formula	symmetry	case	theory	calculated VBM–CBM gap [eV]	measured
alpha-MgH2	-	-	HSE06@PBE	4.8	-
RbYHf2O6	P4/mmm, tetragonal	-	DFT (r2SCAN)	3.5	-
cubic ZnS	-	+2% biaxial strain parallel to (001), zero out-of-plane strain	DFT (r2SCAN)	2.6	unstrained ZnS (zinc blende, F-43m): band gap = 3.68 eV (direct, bulk)
LaLi2InO4	C2/m	at 10 GPa	PBE0@PBE	4.7	-
cubic SrHfO3	Pm-3m, cubic	-	DFT (r2SCAN)	4.3	band gap = 6.1 eV (cubic perovskite)
rock-salt SrTe	Fm-3m	-	HSE03	2.2	smallest direct gap = 3.6 eV (optical spectroscopy)
Hf2Zr2CN3	R3m	-	DFT (PBEsol)	0.0	-
Pb2ZrSnO6	P4/mmm, tetragonal	-	DFT (PBE)	2.3	-